Calculated properties

- Ga2GeO5 in C2/c: DFT-r2SCAN ΔHf -1.96 eV per atom
- B1 AgBr: DFT-HSE06 calculated bandgap 2.03 eV; vs observed: band gap = 2.5 eV (powder, UV-vis diffuse reflectance)
- Mn2Co2Si3PN8 in P-4: DFT-r2SCAN calculated density 4.64 g/cc, decomposition energy (negative if stable) 68 meV atom⁻¹, cohesive energy of the solid 5.22 eV per atom
- ScAsF8 in P-1: DFT-r2SCAN ΔHf -3.05 eV per atom
- Nd2Tb4O10 in P-1: DFT-r2SCAN (remark: 4f levels left out) calculated direct gap Eg^dir 4.65 eV
- Ti2Hf5B2 in C2/m: DFT-r2SCAN mean atomic volume 17.2 Å3/atom
- CoSi in P21/c: DFT-r2SCAN compression modulus 243 GPa; vs observed: CoSi (P213): bulk modulus = 207 GPa
- Os3Ba4O12 in R-3m, (10-17) surface: DFT-r2SCAN E_vac − EF 4.64 eV
- Fe3Sr5F19 in Cc: r2SCAN+U calculated density 4.29 g/cc, decomposition energy (negative if stable) 10 meV atom⁻¹
- MnFeRuO6 in P312, (0001) surface: r2SCAN+U γ_surf 0.91 J/m2
- GaLaCa3Sb4 in P-43n: DFT-r2SCAN magnetic moment per atom 0.00 μB per atom
- WRu2O6 in P-42_1m, (100) surface: DFT-r2SCAN γ_surf 1.06 J/m2
- PdAs4 in P21/c: DFT-r2SCAN calculated density 6.63 g/cc, decomposition energy (negative if stable) 43 meV atom⁻¹, cohesive energy of the solid 3.28 eV per atom, DOS at EF 0.35 per eV per atom
- NbTiAgO5 in P-1: r2SCAN+rVV10 calculated density 5.49 g/cc, decomposition energy (negative if stable) 7 meV atom⁻¹, cohesive energy of the solid 6.22 eV per atom
- GaAgAu2 in P6_3/mmc: DFT-r2SCAN calculated density 13.76 g/cc, decomposition energy (negative if stable) 89 meV atom⁻¹, cohesive energy of the solid 3.20 eV per atom, DOS at EF 0.19 per eV per atom
- Al3CoFe in C2/m: DFT-r2SCAN ΔHf -0.34 eV per atom
- GaAgI4 in I-4: DFT-r2SCAN mean atomic volume 41.3 Å3/atom
- Co4Si7 in R-3m: DFT-r2SCAN mean atomic volume 12.1 Å3/atom
- NiPo in P4/nmm: r2SCAN+rVV10 (remark: with spin-orbit coupling) decomposition energy (negative if stable) 136 meV atom⁻¹
- Al2CoMn5Ta4 in C2/m, (20-3) surface: DFT-r2SCAN γ_surf 2.66 J/m2
- AlBi2O5 in P1: r2SCAN+rVV10 mean atomic volume 13.0 Å3/atom
- CuO in Pbam: r2SCAN+U mean atomic volume 10.4 Å3/atom; vs observed: CuO (C2/c): volume = 10.11 Å³/atom (diffraction)
- PtScGe2As5 in P1: r2SCAN+rVV10 calculated density 6.46 g/cc, decomposition energy (negative if stable) 55 meV atom⁻¹, cohesive energy of the solid 4.28 eV per atom, DOS at EF 0.06 per eV per atom
- Co2NbMoS6 in P63/mmc: r2SCAN+rVV10 calculated density 4.75 g/cc, decomposition energy (negative if stable) 145 meV atom⁻¹, cohesive energy of the solid 4.88 eV per atom, DOS at EF 0.14 per eV per atom
- SrCaMnGeO6 in Pc, (11-1) surface: DFT-r2SCAN γ_surf 1.24 J/m2
- IrO2H in Pmn2_1, (010) surface: r2SCAN+rVV10 ionization potential (IP) 3.35 eV
- C16H8N4Se in P2_1: r2SCAN+D4 ΔHf 0.14 eV per atom
- CuCo2Fe in P4/nmm: DFT-r2SCAN ΔHf -0.03 eV per atom
- Li24Zr6O29 in P1: DFT-r2SCAN lowest direct bandgap of the r²SCAN bands used as model input 3.08 eV
- Be2Mg2ON2 in R-3m: r2SCAN+rVV10 compression modulus 190 GPa
- MoTa2N5 in C2: DFT-r2SCAN mean atomic volume 12.2 Å3/atom
- MgTa2Mn in P4/nmm: DFT-r2SCAN mean atomic volume 17.4 Å3/atom